{"formula": "VHfTe₄", "case": "atomically thin sheet", "xc": "DFT-PBEsol", "magnetic moment [μB/atom]": 0.2}
{"formula": "NiAs-type CrTe", "sg": "P63/mmc", "case": "spins alternating (10-10) planes", "xc": "DFT-PBEsol", "magnetic moment [μB/atom]": 0.0, "measured": "CrTe (NiAs-type hexagonal, P63/mmc): saturation moment per atom 1.15 μB (2 K, vibrating sample magnetometry)"}
{"formula": "VPbGe₂", "sg": "P4/mmm", "xc": "DFT-PBEsol", "magnetic moment [μB/atom]": 0.4}
{"formula": "Ga₂CrSc", "sg": "Pmmm", "case": "constrained to the ScNbGa₂ lattice", "xc": "DFT-PBEsol", "magnetic moment [μB/atom]": 0.6}
{"formula": "beta-V₂Mn₂O₇", "xc": "PW91", "magnetic moment [μB/atom]": 0.9}
{"formula": "L10 FeNi", "xc": "DFT-PBEsol", "magnetic moment [μB/atom]": 1.6, "measured": "FeNi (alloy, Fm-3m): saturation moment per atom 1.64 μB (magnetic induction)"}
{"formula": "NiRb₂C₂O₆", "sg": "Fdd2", "xc": "PBE+U", "magnetic moment [μB/atom]": 0.0}
{"formula": "AlPtCo", "sg": "P3m1", "xc": "PW91", "magnetic moment [μB/atom]": 0.3}
{"formula": "CoSbO4", "sg": "I-4m2", "case": "+1.6% biaxial strain in the (100) plane, other dimensions held", "xc": "DFT (LDA)", "remark": "doubtful", "magnetic moment [μB/atom]": 0.1}
{"formula": "Co₇Fe", "sg": "P4/mmm", "xc": "DFT-PBEsol", "magnetic moment [μB/atom]": 1.7}
{"formula": "cubic ZrCoF₆", "sg": "Fm3̄m", "case": "biaxial ε∥ = +2%, (110) plane", "xc": "DFT-r2SCAN", "magnetic moment [μB/atom]": 0.4}
{"formula": "NaCrSi2O6", "sg": "C2/c", "xc": "DFT-r2SCAN", "magnetic moment [μB/atom]": 0.3}